Relaxed structures from a DFT study of Ag on Y's site in YOF (R-3m)

They can include metastable forms and reference structures, such as a clean host or a free molecule. Learned potentials proposed many of the starting structures, and made any amorphous part.

A periodic cell (AgF44O44Y43, charge -2), relaxed in r2SCAN:
132
Lattice="-1.8981 -1.0959 12.5995 -11.3886 2.1917 -6.2998 3.7962 -10.9587 -6.2998" pbc="T T T"
O -7.591 -8.772 -10.609
O -5.548 -7.595 -8.63
O -7.586 -4.371 -8.608
Ag -7.59 -8.772 -8.134
Y -3.824 -8.774 -8.028
Y -5.709 -5.513 -8.029
F -1.889 -9.879 -6.973
F -9.474 -3.286 -6.965
F -3.756 -6.554 -6.933
F -7.587 -6.403 -6.891
F -9.408 1.053 -5.653
F -0.003 -8.766 -5.605
F -3.752 -8.733 -5.575
F -9.543 -5.47 -5.574
F -5.638 -5.468 -5.574
F -1.873 -5.472 -5.582
F -7.568 -2.204 -5.619
F -7.589 -8.77 -5.463
Y -5.708 -9.855 -4.59
Y -1.892 -9.868 -4.553
Y -7.594 -6.601 -4.588
Y -9.491 -3.286 -4.558
Y -5.685 -3.305 -4.566
Y -7.578 -0.009 -4.575
Y 1.909 -9.878 -4.538
Y -3.778 -6.577 -4.546
Y 0.019 -6.584 -4.535
O -5.669 -7.661 -3.99
O -1.877 -7.671 -3.98
O 1.91 -7.655 -4.015
O -7.592 -4.39 -4.018
O -3.772 -4.378 -3.987
O -9.457 -1.102 -4.034
O -5.666 -1.112 -4.018
O -5.689 -9.863 -2.286
O -1.898 -9.87 -2.28
O 1.758 -9.792 -2.324
O -7.593 -6.583 -2.288
O -3.781 -6.578 -2.267
O 0.011 -6.582 -2.26
O -9.492 -3.282 -2.297
O -5.699 -3.301 -2.3
O -1.886 -3.289 -2.272
O -11.389 -0.166 -2.332
O -7.563 -0.014 -2.321
O -3.79 -0.004 -2.284
Y -7.603 -4.386 -1.751
Y -9.496 -7.67 -1.725
Y -5.692 -7.675 -1.735
Y -1.88 -7.683 -1.716
Y 1.924 -7.707 -1.72
Y -3.792 -4.387 -1.729
Y 0.015 -4.394 -1.714
Y -9.501 -1.066 -1.739
Y -5.698 -1.101 -1.745
Y -1.882 -1.093 -1.724
F -7.586 -8.767 -0.69
F -3.794 -8.773 -0.676
F -5.701 -5.483 -0.692
F -1.893 -5.48 -0.67
F -9.495 -5.444 -0.711
F -7.586 -2.196 -0.693
F -3.827 -2.219 -0.713
F 0.008 -2.193 -0.686
F -0.04 -8.757 -0.633
F -9.328 1.008 -0.601
F -9.489 -7.59 0.648
F -1.974 -1.142 0.646
F -0.038 -10.928 0.727
F -5.689 -7.669 0.685
F -1.921 -7.663 0.711
F -7.597 -4.377 0.664
F -3.813 -4.404 0.676
F 0 -4.391 0.692
F -9.498 -1.139 0.712
F -5.708 -1.109 0.675
Y -9.49 -5.48 1.734
Y -5.71 -5.49 1.743
Y -7.6 -2.193 1.728
Y -3.807 -2.202 1.728
Y -7.603 -8.78 1.756
Y -3.807 -8.773 1.756
Y -0.01 -8.761 1.757
Y -1.91 -5.47 1.757
Y -11.383 -2.198 1.75
Y 0.003 -2.183 1.755
O -5.669 -9.888 2.273
O -1.914 -9.861 2.315
O 1.874 -9.852 2.31
O -7.6 -6.553 2.273
O -3.806 -6.577 2.305
O -0.019 -6.563 2.31
O -9.485 -3.288 2.296
O -5.713 -3.306 2.277
O -1.93 -3.296 2.273
O -11.382 -0.024 2.309
O -7.59 -0.003 2.287
O -3.821 -0.029 2.275
O -3.798 -8.765 4.028
O -0.015 -8.758 4.031
O -5.693 -5.485 4.015
O -1.912 -5.478 4.026
O -11.377 -2.202 4.032
O -7.578 -2.199 4
O -3.819 -2.214 3.982
Y -1.906 -9.863 4.581
Y -3.805 -6.576 4.581
Y -0.006 -6.557 4.574
Y -9.478 -3.303 4.563
Y -5.687 -3.299 4.559
Y -1.886 -3.261 4.571
Y -11.382 -0.002 4.575
Y -7.585 -0.006 4.555
Y -3.764 -0.014 4.57
F -0.001 -10.961 5.612
F -1.904 -7.67 5.635
F -7.584 -4.383 5.622
F -3.804 -4.389 5.636
F -9.443 -1.116 5.591
F -5.692 -1.118 5.623
F 0.002 -4.422 5.656
F -2.058 -1.194 5.706
F -0.004 -6.581 6.997
F -5.681 -3.301 6.993
F -1.882 -3.342 7.028
F -7.565 -0.007 6.977
Y -5.678 -1.096 8.04
Y -1.874 -1.085 8.015
Y -3.774 -4.383 8.052
O -1.887 -5.496 8.625
O -3.788 -2.195 8.596
O -1.888 -1.094 10.313

A periodic cell (AgF44O44Y43), relaxed in r2SCAN:
132
Lattice="-1.8981 -1.0959 12.5995 -11.3886 2.1917 -6.2998 3.7962 -10.9587 -6.2998" pbc="T T T"
O -7.539 -8.802 -10.287
O -5.679 -7.632 -8.612
O -7.58 -4.359 -8.624
Ag -6.97 -9.131 -8.438
Y -3.713 -8.775 -8.018
Y -5.74 -5.444 -8.003
F -1.88 -9.872 -6.99
F -3.803 -6.601 -7.012
F -9.472 -3.294 -6.975
F -7.572 -6.424 -6.932
F -3.791 -8.785 -5.63
F 0.006 -8.782 -5.599
F -9.519 -5.479 -5.587
F -5.634 -5.467 -5.595
F -1.902 -5.486 -5.619
F -7.589 -2.191 -5.6
F -9.501 1.093 -5.605
F -7.579 -8.775 -5.502
Y -7.584 -6.617 -4.609
Y -3.777 -6.575 -4.558
Y 0.009 -6.585 -4.56
Y -9.472 -3.331 -4.571
Y -5.68 -3.3 -4.553
Y -7.585 -0.012 -4.562
Y -5.714 -9.853 -4.549
Y -1.898 -9.88 -4.549
Y 1.855 -9.844 -4.513
O -5.657 -7.664 -4.001
O -1.891 -7.684 -4.01
O 1.92 -7.641 -4.044
O -7.573 -4.402 -4.012
O -3.775 -4.384 -3.989
O -9.493 -1.121 -3.995
O -5.695 -1.099 -3.997
O 1.768 -9.793 -2.356
O -5.689 -9.866 -2.286
O -1.888 -9.876 -2.286
O -7.577 -6.601 -2.295
O -3.769 -6.578 -2.282
O 0.013 -6.595 -2.29
O -9.47 -3.326 -2.288
O -5.676 -3.299 -2.279
O -1.877 -3.292 -2.281
O -11.417 -0.039 -2.317
O -7.593 -0.004 -2.276
O -3.784 -0.014 -2.291
Y -9.485 -7.683 -1.745
Y -5.669 -7.67 -1.75
Y -1.873 -7.69 -1.731
Y 1.928 -7.726 -1.728
Y -7.569 -4.426 -1.742
Y -3.77 -4.394 -1.726
Y 0.014 -4.418 -1.745
Y -9.443 -1.18 -1.724
Y -5.672 -1.112 -1.732
Y -1.876 -1.093 -1.746
F -7.567 -8.774 -0.684
F -3.786 -8.777 -0.679
F -9.479 -5.516 -0.677
F -5.68 -5.493 -0.683
F -1.883 -5.487 -0.671
F -7.588 -2.214 -0.7
F -3.763 -2.188 -0.67
F 0.017 -2.218 -0.688
F -9.5 1.095 -0.657
F -0.022 -8.758 -0.643
F -0.022 -10.941 0.709
F -9.473 -7.749 0.712
F -5.674 -7.673 0.682
F -1.912 -7.67 0.708
F -7.584 -4.392 0.677
F -3.792 -4.395 0.695
F 0.011 -4.408 0.684
F -9.477 -1.092 0.665
F -5.71 -1.113 0.668
F -1.822 -1.078 0.711
Y -3.771 -8.773 1.736
Y 0.003 -8.773 1.739
Y -7.521 -8.72 1.661
Y -9.485 -5.474 1.723
Y -5.689 -5.47 1.748
Y -0.006 -2.288 1.662
Y -11.387 -2.201 1.731
Y -7.594 -2.19 1.736
Y -3.801 -2.202 1.731
Y -1.906 -5.499 1.752
O -5.686 -9.858 2.303
O -1.898 -9.87 2.307
O 1.887 -9.862 2.302
O -7.574 -6.584 2.288
O -3.805 -6.584 2.308
O -0.007 -6.571 2.308
O -9.486 -3.281 2.276
O -5.704 -3.291 2.286
O -1.886 -3.305 2.291
O -11.38 -0.031 2.298
O -7.594 -0.004 2.296
O -3.817 -0.04 2.261
O -3.776 -8.775 4.016
O 0.003 -8.767 4.018
O -5.705 -5.473 4.022
O -1.913 -5.481 4.028
O -11.385 -2.208 4.008
O -7.597 -2.194 4.01
O -3.817 -2.219 3.982
Y -1.87 -9.875 4.575
Y -3.805 -6.572 4.577
Y -0.009 -6.584 4.571
Y -9.495 -3.289 4.561
Y -5.704 -3.283 4.569
Y -1.954 -3.27 4.598
Y -11.379 -0.014 4.552
Y -7.577 -0.004 4.568
Y -3.74 -0.004 4.577
F 0.004 -10.965 5.605
F -1.897 -7.683 5.622
F -7.605 -4.381 5.626
F -3.807 -4.379 5.627
F 0.018 -4.364 5.576
F -9.493 -1.098 5.627
F -5.697 -1.113 5.626
F -2.015 -1.189 5.664
F 0.008 -6.555 6.962
F -5.698 -3.298 6.998
F -1.881 -3.343 7.001
F -7.594 -0.005 6.997
Y -3.784 -4.385 8.047
Y -5.679 -1.102 8.034
Y -1.868 -1.085 7.99
O -1.893 -5.501 8.595
O -3.781 -2.196 8.588
O -1.877 -1.105 10.31

A periodic cell (AgF44O44Y43, charge +2), relaxed in r2SCAN:
132
Lattice="-1.8981 -1.0959 12.5995 -11.3886 2.1917 -6.2998 3.7962 -10.9587 -6.2998" pbc="T T T"
O -7.514 -8.713 -10.272
O -5.643 -7.633 -8.604
O -7.572 -4.309 -8.606
Ag -6.913 -9.132 -8.449
Y -3.693 -8.772 -8.012
Y -5.735 -5.457 -8.014
F -7.72 -6.542 -7.08
F -1.873 -9.858 -6.959
F -3.799 -6.598 -7.002
F -9.473 -3.266 -6.973
F -5.711 -5.503 -5.654
F -3.774 -8.78 -5.614
F 0.047 -8.796 -5.605
F -1.885 -5.507 -5.612
F -9.545 -5.44 -5.597
F -7.601 -2.168 -5.597
F -9.519 1.112 -5.591
F -7.58 -8.781 -5.51
Y 1.995 -9.79 -4.822
Y -5.738 -9.847 -4.554
Y -7.58 -6.616 -4.636
Y -3.789 -6.566 -4.578
Y -5.7 -3.297 -4.553
Y -1.971 -9.824 -4.539
Y 0.01 -6.587 -4.544
Y -9.472 -3.294 -4.532
Y -7.593 -0.005 -4.541
O -5.658 -7.656 -4.014
O -1.876 -7.684 -4.008
O -7.587 -4.399 -4.023
O -3.804 -4.401 -4.011
O -9.509 -1.092 -3.971
O -5.715 -1.105 -3.969
O 1.946 -7.802 -3.895
O 1.289 -10.91 -3.115
O -5.707 -9.855 -2.292
O -1.908 -9.899 -2.267
O -7.568 -6.59 -2.331
O -3.756 -6.585 -2.298
O 0.015 -6.563 -2.271
O -9.453 -3.299 -2.262
O -5.682 -3.298 -2.279
O -1.9 -3.295 -2.303
O -11.422 -0.013 -2.293
O -7.587 0.002 -2.257
O -3.792 -0.015 -2.266
Y -9.449 -7.663 -1.796
Y -5.669 -7.663 -1.763
Y -1.881 -1.112 -1.776
Y -1.884 -7.675 -1.741
Y 1.946 -7.509 -1.656
Y -7.565 -4.423 -1.742
Y -3.785 -4.397 -1.738
Y -0.014 -4.37 -1.743
Y -9.436 -1.164 -1.697
Y -5.673 -1.116 -1.708
F 0.306 -8.95 -0.922
F -7.565 -8.759 -0.689
F -3.782 -8.764 -0.679
F -9.475 -5.505 -0.682
F -5.676 -5.498 -0.691
F -1.893 -5.488 -0.666
F -3.771 -2.204 -0.654
F 0 -2.205 -0.684
F -9.486 1.108 -0.656
F -7.534 -2.178 -0.647
F -9.447 -7.701 0.647
F -1.761 -7.747 0.613
F -0.099 -10.918 0.748
F -5.664 -7.668 0.677
F -7.591 -4.402 0.681
F -3.787 -4.397 0.704
F 0.015 -4.383 0.693
F -9.479 -1.08 0.672
F -1.834 -1.062 0.676
F -5.58 -1.029 0.791
Y -3.76 -8.78 1.726
Y -7.476 -8.717 1.653
Y -9.454 -5.453 1.737
Y -5.682 -5.493 1.732
Y -3.789 -2.293 1.74
Y -0.01 -2.258 1.684
Y -11.39 -2.198 1.736
Y -7.589 -2.18 1.741
Y 0.019 -8.761 1.777
Y -1.876 -5.496 1.755
O -5.671 -9.851 2.308
O -1.902 -9.862 2.32
O 1.895 -9.857 2.269
O -7.589 -6.587 2.288
O -3.758 -6.598 2.275
O 0.004 -6.558 2.332
O -9.479 -3.27 2.275
O -5.71 -3.319 2.272
O -1.884 -3.303 2.304
O -11.39 -0.033 2.302
O -7.605 0.019 2.296
O -3.722 -0.01 2.308
O -3.774 -8.769 4.017
O 0.016 -8.76 4.007
O -5.705 -5.512 4.005
O -1.906 -5.464 4.039
O -3.89 -2.257 4.005
O -11.396 -2.196 4.011
O -7.6 -2.181 4.004
Y -1.887 -9.855 4.553
Y -3.787 -6.578 4.572
Y 0 -6.571 4.588
Y -5.748 -3.348 4.569
Y -1.959 -3.256 4.606
Y -9.488 -3.233 4.567
Y -11.396 -0.003 4.559
Y -7.637 0.005 4.576
Y -3.972 -0.161 4.802
F 0.024 -10.952 5.536
F -1.879 -7.691 5.633
F -7.615 -4.388 5.623
F -3.822 -4.396 5.628
F 0.02 -4.386 5.603
F -9.506 -1.075 5.633
F -5.781 -1.167 5.675
F -2.069 -1.115 5.679
F 0.014 -6.648 7.032
F -5.717 -3.312 7.009
F -1.886 -3.325 6.984
F -7.602 -0.002 7.008
Y -3.802 -4.395 8.023
Y -1.862 -1.097 8.002
Y -5.722 -1.119 8.086
O -1.898 -5.504 8.589
O -3.795 -2.199 8.572
O -1.881 -1.097 10.302

A periodic cell (AgF44O44Y43, charge -4), relaxed in r2SCAN:
132
Lattice="-1.8981 -1.0959 12.5995 -11.3886 2.1917 -6.2998 3.7962 -10.9587 -6.2998" pbc="T T T"
O -7.594 -8.761 -10.756
O -7.619 -4.35 -8.641
Ag -6.891 -8.334 -8.307
Y -3.855 -8.682 -8.113
Y -5.656 -5.552 -8.115
F -1.924 -9.903 -6.965
F -9.506 -3.294 -6.965
F -3.825 -6.548 -6.814
F -7.638 -6.184 -6.798
F -9.44 0.96 -5.708
F -0.033 -8.774 -5.605
F -1.905 -5.473 -5.579
F -7.604 -2.239 -5.627
F -7.609 -8.755 -5.472
F -3.751 -8.716 -5.547
F -5.654 -5.466 -5.502
Y -1.912 -9.866 -4.556
Y -5.723 -9.848 -4.592
Y -7.614 -6.594 -4.583
Y -5.712 -3.323 -4.567
Y -7.604 -0.071 -4.602
Y 1.928 -9.877 -4.531
Y -3.805 -6.577 -4.519
Y -0.025 -6.58 -4.541
Y -9.532 -3.296 -4.545
O -5.695 -7.667 -3.971
O -1.898 -7.668 -3.957
O 1.855 -7.642 -4.025
O -7.635 -4.388 -3.999
O -3.794 -4.372 -3.965
O -9.488 -1.128 -4.032
O -5.678 -1.136 -4.024
O -7.573 -0.014 -2.354
O -5.711 -9.866 -2.274
O -1.907 -9.869 -2.278
O 1.787 -9.795 -2.331
O -7.622 -6.579 -2.273
O -0.018 -6.577 -2.254
O -9.533 -3.272 -2.286
O -5.737 -3.301 -2.297
O -1.921 -3.29 -2.273
O -11.407 -0.124 -2.342
O -3.812 -0.02 -2.29
O -3.808 -6.577 -2.241
Y -5.739 -1.086 -1.752
Y -9.526 -1.029 -1.754
Y -9.519 -7.669 -1.719
Y -5.718 -7.675 -1.729
Y -1.899 -7.689 -1.692
Y 1.926 -7.708 -1.737
Y -7.639 -4.372 -1.732
Y -3.833 -4.379 -1.707
Y -0.016 -4.394 -1.709
Y -1.909 -1.101 -1.726
F -7.613 -8.776 -0.673
F -3.814 -8.784 -0.666
F -5.737 -5.465 -0.685
F -1.917 -5.473 -0.666
F -9.541 -5.418 -0.724
F -7.616 -2.165 -0.694
F -3.865 -2.22 -0.718
F -0.044 -2.203 -0.707
F -0.048 -8.762 -0.646
F -9.21 0.902 -0.522
F -9.562 -7.551 0.606
F -5.697 -7.645 0.607
F -7.635 -4.335 0.649
F -2.027 -1.153 0.63
F -0.053 -10.92 0.727
F -1.941 -7.67 0.71
F -3.841 -4.397 0.679
F -0.02 -4.388 0.688
F -9.538 -1.168 0.739
F -5.729 -1.108 0.682
F 1.764 -7.656 0.762
Y -9.569 -5.445 1.709
Y -7.615 -2.197 1.731
Y -3.839 -2.207 1.728
Y -0.062 -8.761 1.761
Y -7.532 -8.714 1.756
Y -3.932 -8.74 1.831
Y -5.756 -5.575 1.817
Y -1.932 -5.45 1.766
Y -11.41 -2.182 1.755
Y -0.002 -2.149 1.763
O -5.71 -10.031 2.172
O -7.75 -6.478 2.193
O -1.95 -9.867 2.311
O 1.85 -9.849 2.311
O -0.061 -6.558 2.324
O -3.775 -6.539 2.283
O -9.517 -3.264 2.303
O -5.737 -3.302 2.272
O -1.949 -3.28 2.268
O -11.404 -0.01 2.31
O -7.611 0.001 2.296
O -3.831 -0.022 2.275
O -5.971 -7.827 3.308
O -0.032 -8.759 4.03
O -1.963 -5.471 4.034
O -11.409 -2.201 4.034
O -7.597 -2.191 4.007
O -3.826 -2.193 3.978
O -3.713 -8.835 4.078
O -5.718 -5.346 4.057
Y -3.956 -6.641 4.522
Y -1.898 -9.89 4.596
Y -0.07 -6.542 4.576
Y -9.493 -3.322 4.56
Y -5.697 -3.247 4.572
Y -1.893 -3.243 4.561
Y -11.406 -0.003 4.584
Y -7.6 0.002 4.57
Y -3.736 0.003 4.558
F -0.019 -10.98 5.604
F -1.917 -7.667 5.65
F -7.627 -4.404 5.632
F -0.029 -4.392 5.643
F -9.45 -1.137 5.57
F -5.685 -1.096 5.625
F -3.816 -4.367 5.656
F -2.077 -1.19 5.706
F -0.055 -6.538 6.992
F -5.713 -3.298 6.992
F -1.898 -3.329 7.036
F -7.567 -0.034 6.96
Y -3.806 -4.383 8.039
Y -5.713 -1.084 8.037
Y -1.894 -1.072 8.003
O -1.922 -5.488 8.631
O -3.807 -2.191 8.589
O -1.912 -1.094 10.309

A periodic cell (AgF44O44Y43, charge -3, atomic moments summing to 0.7 μB), relaxed in r2SCAN:
132
Lattice="-1.8981 -1.0959 12.5995 -11.3886 2.1917 -6.2998 3.7962 -10.9587 -6.2998" pbc="T T T"
O -7.593 -8.764 -10.608
O -5.561 -7.59 -8.625
O -7.592 -4.369 -8.605
Ag -7.6 -8.768 -8.125
Y -3.832 -8.77 -8.03
Y -5.713 -5.505 -8.025
F -1.899 -9.872 -6.969
F -9.481 -3.283 -6.963
F -3.766 -6.551 -6.935
F -7.594 -6.386 -6.889
F -9.416 1.056 -5.654
F -0.011 -8.76 -5.605
F -3.76 -8.731 -5.584
F -9.549 -5.463 -5.58
F -5.646 -5.463 -5.578
F -1.879 -5.468 -5.591
F -7.575 -2.201 -5.623
F -7.598 -8.763 -5.498
Y -5.716 -9.843 -4.576
Y -7.602 -6.598 -4.574
Y -5.685 -3.293 -4.554
Y -7.582 -0.004 -4.574
Y -1.903 -9.862 -4.547
Y 1.906 -9.873 -4.539
Y -3.78 -6.576 -4.537
Y 0.013 -6.577 -4.531
Y -9.491 -3.283 -4.55
O -1.874 -7.669 -3.986
O 1.908 -7.654 -4.019
O -5.678 -7.648 -3.999
O -7.591 -4.387 -4.022
O -3.784 -4.385 -3.996
O -9.465 -1.096 -4.034
O -5.682 -1.097 -4.022
O -5.69 -9.874 -2.275
O -1.894 -9.865 -2.275
O 1.751 -9.786 -2.32
O -7.592 -6.567 -2.274
O -3.796 -6.567 -2.259
O 0.004 -6.581 -2.257
O -9.506 -3.271 -2.288
O -5.71 -3.302 -2.288
O -1.884 -3.289 -2.262
O -11.393 -0.161 -2.33
O -7.569 -0.007 -2.316
O -3.8 0.014 -2.274
Y -7.611 -4.377 -1.753
Y -5.697 -1.1 -1.751
Y -9.493 -7.665 -1.731
Y -5.7 -7.677 -1.74
Y -1.895 -7.677 -1.722
Y 1.915 -7.7 -1.723
Y -3.797 -4.374 -1.736
Y 0.008 -4.387 -1.717
Y -9.504 -1.063 -1.738
Y -1.902 -1.093 -1.733
F -7.59 -8.766 -0.679
F -3.799 -8.769 -0.668
F -5.706 -5.477 -0.683
F -1.899 -5.477 -0.664
F -9.502 -5.437 -0.699
F -7.592 -2.187 -0.684
F -3.833 -2.212 -0.697
F -0.002 -2.187 -0.677
F -0.043 -8.749 -0.633
F -9.332 1.008 -0.597
F -9.488 -7.587 0.646
F -1.979 -1.134 0.645
F -0.045 -10.921 0.724
F -5.694 -7.665 0.686
F -1.924 -7.657 0.705
F -7.602 -4.371 0.667
F -3.816 -4.398 0.678
F -0.004 -4.387 0.692
F -9.503 -1.135 0.713
F -5.712 -1.102 0.676
Y -9.495 -5.473 1.735
Y -5.717 -5.487 1.742
Y -7.601 -2.189 1.734
Y -3.815 -2.196 1.731
Y -7.606 -8.772 1.757
Y -3.807 -8.765 1.758
Y -0.021 -8.751 1.765
Y -1.916 -5.471 1.759
Y -11.393 -2.198 1.756
Y -0.003 -2.178 1.755
O -5.675 -9.88 2.27
O -1.92 -9.86 2.311
O 1.862 -9.846 2.301
O -7.608 -6.551 2.278
O -3.816 -6.567 2.303
O -0.02 -6.548 2.306
O -9.488 -3.28 2.294
O -5.713 -3.302 2.278
O -1.934 -3.292 2.27
O -11.384 -0.023 2.301
O -7.6 -0.002 2.284
O -3.82 -0.019 2.274
O -3.814 -8.763 4.032
O -0.015 -8.76 4.039
O -5.699 -5.48 4.018
O -1.917 -5.464 4.029
O -11.382 -2.193 4.036
O -7.589 -2.195 4.006
O -3.827 -2.211 3.986
Y -1.912 -9.853 4.578
Y -3.808 -6.571 4.577
Y -0.014 -6.556 4.569
Y -9.486 -3.296 4.562
Y -5.699 -3.292 4.559
Y -1.891 -3.253 4.571
Y -11.392 0.008 4.569
Y -7.586 0.001 4.556
Y -3.772 -0.007 4.574
F -0.008 -10.952 5.624
F -1.91 -7.663 5.638
F -7.592 -4.38 5.625
F -3.812 -4.383 5.636
F -9.452 -1.113 5.597
F -5.697 -1.112 5.627
F -0.005 -4.412 5.656
F -2.073 -1.192 5.711
F -0.01 -6.575 6.993
F -5.689 -3.294 6.984
F -1.891 -3.337 7.021
F -7.571 0.001 6.977
Y -1.875 -1.077 8.03
Y -3.79 -4.377 8.063
Y -5.684 -1.097 8.051
O -1.899 -5.487 8.618
O -3.784 -2.183 8.587
O -1.909 -1.093 10.328

A periodic cell (AgF44O44Y43, charge -1, atomic moments summing to 0.9 μB), relaxed in r2SCAN:
132
Lattice="-1.8981 -1.0959 12.5995 -11.3886 2.1917 -6.2998 3.7962 -10.9587 -6.2998" pbc="T T T"
O -7.588 -8.773 -10.343
O -5.598 -7.624 -8.617
O -7.588 -4.368 -8.611
Ag -7.593 -8.776 -8.219
Y -3.811 -8.782 -8.023
Y -5.71 -5.498 -8.022
F -1.89 -9.876 -6.977
F -3.775 -6.567 -6.961
F -9.477 -3.288 -6.972
F -7.585 -6.409 -6.918
F -7.591 -8.77 -5.61
F -0.003 -8.768 -5.602
F -3.758 -8.741 -5.588
F -9.529 -5.473 -5.583
F -5.645 -5.469 -5.584
F -1.883 -5.477 -5.598
F -7.576 -2.2 -5.613
F -9.497 1.097 -5.604
Y -5.708 -9.854 -4.6
Y -1.903 -9.867 -4.555
Y -7.587 -6.6 -4.596
Y -3.781 -6.575 -4.555
Y -9.48 -3.301 -4.554
Y -5.682 -3.299 -4.563
Y -7.578 -0.01 -4.571
Y 1.866 -9.85 -4.544
Y 0.008 -6.576 -4.547
O -5.682 -7.67 -4.006
O -1.882 -7.672 -3.987
O 1.903 -7.662 -4.014
O -7.583 -4.394 -4.012
O -3.777 -4.381 -3.989
O -9.466 -1.112 -4.019
O -5.675 -1.108 -4.012
O -5.691 -9.865 -2.294
O -1.898 -9.87 -2.285
O 1.813 -9.82 -2.313
O -7.589 -6.584 -2.292
O -3.787 -6.579 -2.281
O 0.011 -6.58 -2.272
O -9.484 -3.296 -2.286
O -5.687 -3.296 -2.289
O -1.886 -3.288 -2.28
O -11.384 -0.109 -2.317
O -7.563 -0.016 -2.317
O -3.787 -0.006 -2.288
Y -9.485 -7.677 -1.73
Y -5.692 -7.677 -1.739
Y -1.884 -7.681 -1.72
Y 1.925 -7.691 -1.718
Y -7.589 -4.393 -1.739
Y -3.787 -4.387 -1.725
Y 0.01 -4.392 -1.72
Y -9.483 -1.078 -1.726
Y -5.687 -1.102 -1.737
Y -1.883 -1.094 -1.729
F -7.58 -8.771 -0.683
F -3.795 -8.771 -0.679
F -0.014 -8.765 -0.662
F -9.488 -5.49 -0.684
F -5.693 -5.486 -0.687
F -1.892 -5.482 -0.674
F -7.583 -2.194 -0.688
F -3.786 -2.197 -0.684
F 0.006 -2.198 -0.68
F -9.34 1.009 -0.626
F -0.03 -10.934 0.716
F -9.485 -7.695 0.694
F -5.688 -7.671 0.691
F -1.903 -7.672 0.701
F -7.594 -4.383 0.676
F -3.803 -4.395 0.685
F 0.005 -4.395 0.697
F -9.496 -1.136 0.707
F -5.697 -1.104 0.683
F -1.883 -1.092 0.695
Y -3.791 -8.774 1.745
Y -0.003 -8.767 1.747
Y -9.487 -5.481 1.732
Y -5.697 -5.48 1.74
Y -11.384 -2.198 1.741
Y -7.596 -2.193 1.73
Y -3.801 -2.198 1.73
Y -7.552 -8.752 1.755
Y -1.906 -5.487 1.75
Y 0.006 -2.239 1.754
O -5.672 -9.878 2.278
O -1.905 -9.864 2.31
O 1.895 -9.863 2.297
O -7.591 -6.562 2.282
O -3.801 -6.581 2.302
O -0.008 -6.571 2.31
O -9.486 -3.291 2.296
O -5.705 -3.297 2.285
O -1.913 -3.302 2.279
O -11.384 -0.007 2.295
O -7.596 -0.002 2.286
O -3.811 -0.014 2.284
O -3.795 -8.77 4.02
O -0.001 -8.768 4.019
O -5.694 -5.482 4.013
O -1.904 -5.482 4.021
O -11.381 -2.195 4.018
O -7.59 -2.192 4.007
O -3.815 -2.211 3.983
Y -1.901 -9.866 4.575
Y -3.801 -6.578 4.577
Y -0.001 -6.569 4.576
Y -9.484 -3.294 4.568
Y -5.694 -3.295 4.564
Y -1.896 -3.27 4.576
Y -11.384 0.003 4.569
Y -7.59 0 4.562
Y -3.775 -0.018 4.578
F -0.002 -10.959 5.618
F -1.897 -7.676 5.627
F -7.59 -4.385 5.62
F -3.8 -4.385 5.625
F 0.004 -4.404 5.632
F -9.486 -1.095 5.616
F -5.689 -1.111 5.619
F -2.046 -1.187 5.68
F 0.001 -6.579 6.993
F -5.684 -3.297 6.991
F -1.885 -3.334 7.013
F -7.575 -0.007 6.981
Y -3.782 -4.384 8.044
Y -5.683 -1.099 8.037
Y -1.877 -1.088 8.005
O -1.891 -5.491 8.614
O -3.785 -2.194 8.593
O -1.89 -1.097 10.312
